Computed values

PBE gives ordered Ga₀.₅Al₀.₅As₀.₅Sb₀.₅ (112̄0) in P3m1, No. 156 (4.2 Å film) a calculated smallest direct gap of 1.660 eV.

RPBE gives gamma-LiAlO₂ a calculated smallest direct gap of 4.873 eV.

HSE06@PBE gives ferroelectric orthorhombic HfO₂ (1 0 0) (7.8 Å film) a calculated smallest direct gap of 5.936 eV. Experiment gives bulk HfO2 (phase not stated) a smallest direct gap of 5.9 eV.

HSE06@PBE gives ordered Sn₀.₅Si₀.₅O₂ (1 0 0) in I4̄, No. 82 (7.9 Å film) a calculated smallest direct gap of 4.902 eV.

HSE06@PBE predicts that cubic CdTe has a calculated smallest direct gap of 1.258 eV. Experiment gives it a band gap of 1.44 eV (β, 300 K).

HSE06 predicts that a freestanding sheet of GeSb₂Se₂Te₂ in R3m, No. 160 (2 layers) (remark: doubtful: the gap is so narrow that the bands may be crossed or inverted) has a calculated smallest direct gap of 0.204 eV.

HSE06 predicts that ordered W₀.₅Mo₀.₅Te₂ in Cm, No. 8 has a calculated smallest direct gap of 1.426 eV.

PW91 gives anatase-type ZrO₂ (1 1 0) (5.7 Å film) a calculated smallest direct gap of 3.893 eV. In the lab, bulk ZrO2 (monoclinic, P21/c) shows a smallest direct gap of 5.3 eV (electron energy loss spectroscopy).

revPBE+D3(BJ) predicts that the (100) surface of LaSH in P4/nmm (4.1 Å film) has a calculated smallest direct gap of 2.845 eV.

PBEsol predicts that Ga₃As₂P (1 0 0) in I4̄m2, No. 119 (6.0 Å film) has a calculated smallest direct gap of 0.736 eV.

r²SCAN+rVV10 predicts that a (11-20) film of Hg2Zn3S5 (about 8 Å thick (on the ordered crystal's own axes)) has a calculated smallest direct gap of 1.830 eV.

HSE06 gives a freestanding sheet of rucklidgeite (PbBi₂Te₄) (2 layers) a calculated smallest direct gap of 0.957 eV.

HSE06 predicts that ordered W₀.₅Mo₀.₅Se₂ in Pmma, No. 51 has a calculated smallest direct gap of 1.614 eV. In the lab, W0.5Mo0.5Se2 (alloy, P63/mmc) shows a smallest direct gap of 1.56 eV (optical absorption at room temperature).

HSE06+D3(BJ) predicts that wurtzite ZnSe (101̄0) (14.0 Å film) has a calculated smallest direct gap of 2.609 eV. Experimentally, bulk ZnSe (wurtzite, P63mc) has a band gap of 2.8 eV (300 K, direct).

HSE06@PBE predicts that Bi2Sb2S3Te3 in Cm has a calculated smallest direct gap of 0.384 eV.

PBE0@PBE gives the (100) surface of Ga5As4Sb in Imm2 (4.1 Å film) a calculated smallest direct gap of 2.741 eV.

PBE0@PBE gives Na₄ZrCO₆ (1 0 0) in C2, No. 5 (14.0 Å film) a calculated smallest direct gap of 5.314 eV.

HSE06@PBE predicts that the (010) surface of GeSiO4 in Cmmm (12.3 Å film) has a calculated smallest direct gap of 4.269 eV.

PBE gives the (110) surface of diamond cubic Si in Fd-3m (17.4 Å film, hydrogen-capped) a calculated smallest direct gap of 0.871 eV. In the lab, bulk Si (Fd-3m) shows a smallest direct gap of 3.4 eV (298 K, at Γ).

HSE06@PBE gives a sheet of WMoSe3Te in Pmc21 (2 layers) a calculated smallest direct gap of 1.506 eV.

HSE06 gives In₅GaN₆ in P31m, No. 157 a calculated smallest direct gap of 0.970 eV.

MS2 predicts that WMoS2Se2 in Cm has a calculated smallest direct gap of 1.373 eV. As measured, WMoS2Se2 (alloy, P63/mmc) has an optical gap of 1.74 eV (nanostructure, UV-Vis absorbance).

HSE06@PBE gives a freestanding sheet of Ge₂PBr in Pmn2₁, No. 31 (1 layer) a calculated smallest direct gap of 1.744 eV.

HSE06 predicts that the (11-20) surface of B3BiAsSb in P3m1 (3.7 Å film) has a calculated smallest direct gap of 2.029 eV.

PBEsol gives ordered Mg₀.₅Zn₀.₅O (0 1 0) in Cm, No. 8 (6.5 Å film) a calculated smallest direct gap of 2.138 eV. In experiments on Mg0.5Zn0.5O (alloy, P63mc), the band gap is 4.5 eV (film).

HSE06@PBE predicts that a freestanding sheet of α-MoTe₂ (2 layers) has a calculated smallest direct gap of 1.577 eV. In experiments on bulk MoTe2 (P63/mmc), the smallest direct gap is 1.06 eV (spectroscopic ellipsometry).

PBE+D3(BJ) predicts that a freestanding sheet of 1T-SnSSe (4 layers) has a calculated smallest direct gap of 0.824 eV.

PBE0@PBE predicts that InGaAlAs₃ (0 1 0) in Imm2, No. 44 (8.2 Å film) has a calculated smallest direct gap of 2.516 eV.

HSE06 gives ordered HgSe₀.₈Te₀.₂ (1 0 0) in I4̄m2, No. 119 (6.6 Å film) a calculated smallest direct gap of 1.258 eV.

RPBE gives InAl₂P₂As (112̄0) in P3m1, No. 156 (6.0 Å film) a calculated smallest direct gap of 0.625 eV.

HSE06@PBE gives Ga₂S₂Te (1 0 0) in I4₁md, No. 109 (14.5 Å film) a calculated smallest direct gap of 2.717 eV.

HSE06@PBE gives WSSe in R3m, No. 160 a calculated smallest direct gap of 2.345 eV. When WSSe (alloy, P63/mmc) is measured, the optical gap is 1.77 eV (1 layer, micro-photoluminescence peak).